Simulation summary

Calculations on the (111) facet of Hf₄Ru₇As₆ (Im-3m) with r2SCAN (remark: on the Hf4Ru6As3 side of (111), next to Ru) yield an activation barrier E_a for dissociative adsorption of CH₄(g) calculated with the r2SCAN functional of 0.55 eV, a dissociation barrier of adsorbed CH₄ (r2SCAN) of 0.71 eV and a r2SCAN saddle-point energy for CH₄ dissociation of 0.55 eV.
With r2SCAN, we obtain for Ba₄In₃TcO₁₂ (Im-3m) a magnetic moment per atom of 0.00 μ_B/atom.
With r2SCAN, we obtain for Ba₃Cu₃AuSi₂ (P-62m) a density of 6.13 g/cc, a ΔE vs. competing phases of 56 meV per atom, a cohesion energy of 3.77 eV per atom and an electronic density of states at the Fermi level N(E_F) of 0.32 per eV per atom.
Calculations on CsGeOF (Pna21) with HSEsol yield a magnetic moment per atom of 0.00 μ_B/atom.
With r²SCAN+rVV10, we obtain for the (100) facet of Ag₂HgSiO₄ (Fmm2) a γ_surf of 0.67 J/m².
Calculations on Co₉Pd₂Al₅Te₂ (I4/mmm) with r2SCAN yield a volume of 13.3 Å³/atom.
With r2SCAN, we obtain for the (01-15) facet of BaAc₂O₄ (R-3m) (remark: on (01−15), C next to Ac and Ba, H to O) an adsorption energy ΔE_ads of CH₄ dissociated into neighboring fragments, calculated with r2SCAN of 0.40 eV.
With r²SCAN+rVV10, we obtain for the (101) surface of CuSbAs2 (I-42d) a γ_surf of 0.61 J/m².
Calculations on Cs₂Ca₂BiSb (P4/nmm) with HSE06 yield a theoretical band gap of 1.98 eV.
Calculations on KAuIn₂S₄ (P-3m1) with r²SCAN+rVV10 yield a shear modulus G of 15 GPa and a Young modulus of 42 GPa.
Calculations on Al₄Si₃O₁₂ (P2₁2₁2) with r2SCAN yield a density of 3.71 g/cc and a cohesion energy of 6.39 eV per atom.
As measured, BiO2 (C2/c) has a band gap of 2.0 eV (powder). With HSE06, we obtain for BiO2 (Pnna) a theoretical E_g^dir of 2.36 eV, a density of 9.01 g/cc and a ΔE vs. competing phases of 25 meV per atom.